DFT results

Crystal	Symmetry	lab value	Method	Mean atomic volume [Å^3/atom]
wurtzite CdSe	P6₃mc, #186	volume 28.05 Å³/atom (diffraction)	PET-OMAD-S (machine-learned potential)	28.2
zinc-blende GaP	F-43m	volume 20.24 Å³/atom (diffraction)	PET-OMAD-S (machine-learned potential)	20.1
zinc-blende BN	-	volume 5.91 Å³/atom (diffraction)	SCAN	5.9
rock-salt TlCl	Fm3̄m, #225	TlCl (Pm-3m): volume 29.68 Å³/atom (diffraction)	PET-OMAD-S (machine-learned potential)	31.7